When Ba2FeNbO6 (Amm2) (no spin) is calculated with PBE, the volume is 13.0 Å³ per atom.

When Cd5SSe2Te2 (R3m) is calculated with SevenNet-l3i5 (machine-learned potential), the volume is 31.6 Å³ per atom.

When Li2H6SeSO10 (P1) (+1.6% biaxial strain in the (010) plane) is calculated with PBEsol, the volume is 10.1 Å³ per atom.

We ran PBEsol on InGa3Al4N8 (Pm, no. 6) and found that its volume is 11.4 Å³ per atom.

When Ti2N2S (Cmc21, no. 36) is calculated with PBE, the volume is 18.4 Å³ per atom.

When t-ZrO2 (under uniaxial strain of -1.5% in the [110] direction) is calculated with PBE, the volume is 11.3 Å³ per atom. Experimentally, unstrained ZrO2 (P42/nmc) has a volume of 11.16 Å³/atom (diffraction).

When HfVN2 (P-6m2, no. 187) is calculated with PBE, the volume is 10.1 Å³ per atom.

When ordered W0.8Mo0.2 (R-3m, no. 166) ((0001) biaxial strain, ε = +1%) is calculated with PBEsol, the volume is 15.8 Å³ per atom.

When Li2PtP2O7 (Imma, no. 74) is calculated with PBE, the volume is 13.1 Å³ per atom.

We ran PBE on zinc-blende BP (F-43m, no. 216) and found that its volume is 11.7 Å³ per atom. In the lab, it shows a volume of 11.77 Å³/atom (diffraction).

When MgCa2TeO6 (Fm-3m) is calculated with r2SCAN, the volume is 11.8 Å³ per atom.

We ran PBEsol on ordered Si0.5Ge0.5 (I-4m2, no. 119) (remark: doubtful) and found that its volume is 16.6 Å³ per atom.

When NbMoN2 (P-6m2) is calculated with PBEsol, the volume is 10.2 Å³ per atom.

We ran rigid-ion Morse (force field) on SrTiO3 (R3m, no. 160) (remark: doubtful) and found that its volume is 12.1 Å³ per atom. When SrTiO3 (Pm-3m) is measured, the volume is 11.91 Å³/atom (diffraction).

We ran r2SCAN on ordered In0.75Ga0.25H3 (R-3m, no. 166) and found that its volume is 15.6 Å³ per atom.

When ordered InP0.25As0.75 (R3m, no. 160) (under uniaxial strain of -1.2% in the [11-20] direction) is calculated with r2SCAN, the volume is 27.6 Å³ per atom.